First-principles data

formula	space group	case	theory	result	observed
monoclinic NiRhCu8 intermetallic	P2/m, #10	-	AM05	ΔHf 0.01 eV/atom	-
tetragonal AsCa4CsP2	P4/mmm, #123	-	mTASK	hole effective mass (harmonic mean over directions) 0.803 m₀	-
wurtzite beryllium oxide	-	+5.4% [11-20]/[0001] shear strain	r2SCAN	calculated VBM–CBM gap 8.36 eV	unstrained BeO (P63mc): band gap = 10.6 eV
tetragonal calcium silver zinc silicide CaAgZnSi2	I-4m2, #119	biaxial ε∥ = -1.5%, (001) plane	WC	density of states N(E) averaged over approximately EF ± 0.2 eV 0.195 states/eV per atom	-
tetragonal HgLaOSb	P4/nmm, #129	constrained to the LaHgAsO lattice	PBEsol	density of states N(E) averaged over approximately EF ± 0.2 eV 0.043 states/eV per atom	-
tetragonal VAu4 intermetallic	I4/mmm, #139	biaxial ε∥ = +1.5%, (001) plane	HSE06	density of states N(E) averaged over approximately EF ± 0.2 eV 0.434 states/eV per atom; energy difference ΔE with respect to the unstrained lattice 2.539 meV atom⁻¹; average in-plane stress (σxx + σyy)/2 (tensile > 0) 1.642 GPa	-
CdAt2	P42/nmc	-	RS-DDH	calculated direct gap Eg,dir 2.557 eV	-
NbPdPt	I4mm	-	HSE06	calculated VBM–CBM gap 0.00 eV	-
cubic perovskite strontium metasilicate	-	-	HSE06	density 5.595 g/cm^3; mean NN distance 1.976 Å; a-axis length 3.649 Å; average distance from the Si site to its 3 nearest neighbors 1.824 Å	SrSiO3 (monoclinic, C2/c): density = 3.65 g/cm³
rhombohedral potassium lanthanum indium bromide KLaIn2Br6	R3, #146	constrained to the KYIn2Br6 lattice	PBEsol	total (electronic + ionic) dielectric constant 10.2	-
CoRhAs2	Pmn21	-	vdW-DF3-opt2	volume per atom 14.7 Å³ per atom	-
tetragonal Ba2SSe	P4/mmm, #123	-	HSE06	calculated VBM–CBM gap 2.98 eV	-
orthorhombic Co4Cs2SSe3	Amm2, #38	-	SevenNet-l3i5 (machine-learned potential)	volume per atom 22.1 Å³ per atom	-
hexagonal close-packed titanium	-	-	HSE12s+SOC	calculated VBM–CBM gap 0.00 eV	band gap = 0 eV (a metal, no gap)
cubic calcium beryllium germanide CaBeGe	F-43m, #216	-	r2SCAN	ΔHf -0.11 eV/atom	-
tetragonal Pt2AuCu intermetallic	P4/mmm, #123	constrained to the Ni2AuCu lattice	HSE06	density of states N(E) averaged over approximately EF ± 0.2 eV 0.579 states/eV per atom; ⟨vF⟩ 5.512 10⁵ m/s	-